Computed values

crystal, symmetry, method, volume [Å³/atom], experimental value
tetragonal Sr4Cd3Tl, I4/mmm, DFT-r2SCAN, 33.0, -
trigonal La2PoI2, P-3m1, rev-vdW-DF2, 39.4, -
cubic Cu6GeWS8, F-43m, DFT-r2SCAN, 18.9, Cu6GeWS8 (P63mc): volume 18.98 Å³/atom (diffraction)
orthorhombic Zr3WN6, Iba2, r²SCAN+rVV10, 12.6, -
monoclinic dysprosia, C2/m, DFT-r2SCAN, 13.7, Dy2O3 (Ia-3): volume 15.01 Å³/atom (diffraction)
half-Heusler MgNiSb, -, DFT-PBEsol, 18.1, -
tetragonal Ta5SeS, I4mm, vdW-DF-cx, 17.4, -
ScPdBC, P4/nmm, DFT-r2SCAN, 12.4, -